| crystal | space group | case | functional | result | experimental value |
|---|---|---|---|---|---|
| RbSbO2 | C2/c | on the lattice of CsSbO2 | HSE06@PBE | calculated band gap 3.29 eV | - |
| tetragonal barium metatitanate | - | (110) plane strained biaxially by +2.4% | r2SCAN | electron effective mass 0.70 electron masses | unstrained BaTiO3 (P4mm): electron mass 6.5 m_e |
| indium monobismuthide (InBi) | F-43m, #216 | - | PBEsol | volume 38.0 Å³ per atom | InBi (P4/nmm): volume 29.88 Å³/atom (diffraction) |
| MoSnS4 | P-6m2, #187 | (0001) plane strained biaxially by -1.2% | rev-vdW-DF2 | volume 19.6 Å³ per atom | - |
| Hf2ZnMgO6 | R3, #146 | - | PBEsol | volume 11.3 Å³ per atom | - |
| GaB3N2Sb2 | Pmm2, #25 | - | LDA | volume 14.6 Å³ per atom | - |
| SrCaTa2O6 | I-42m | at 12 GPa | LDA | calculated band gap 0.00 eV | - |
| Al2Mo3Ti3C4 | P3m1, #156 | - | SevenNet-l3i5 (machine-learned potential) | lowest optical phonon at the zone centre (negative if imaginary) 48.61 cm⁻¹ | - |
| Ru2CaSrO6 | I-42m, #121 | +3% strain applied along the [110] axis | r2SCAN+D3(BJ) | density of states within about 0.2 eV of the Fermi level 0.363 states/eV per atom; spin polarisation near the Fermi level -85.73 %; largest spin moment on one atom 1.058 μB | - |
| Co2ZrSnH6 | Amm2 | +1.6% biaxial strain in the (001) plane | PBEsol | longest distance from H to its first shell of neighbours 1.755 Å; strain normal to the (001) plane -1.543 % | - |
| VCu3SeS3 | R3m, #160 | (0001) plane strained biaxially by +1.5% | PBE0 | calculated smallest direct gap 3.147 eV | - |
| MnV7O12 | R-3, #148 | - | PBE+U | largest spin moment on one atom 4.670 μB | - |
| Al2GaMn2Tb | Cmcm, #63 | - | PBE | formation energy -0.24 eV per atom | - |
| CaZnO2 | R-3m | R-3m order with 38% unlike pairs | r2SCAN | formation energy -2.32 eV per atom | - |
| ZrTaVSi6 | P2 | - | PET-OMAD-S (machine-learned potential) | bulk modulus 156 GPa | - |
| GaAlIn2P3As | Amm2, #38 | - | LAK | volume 24.4 Å³ per atom | - |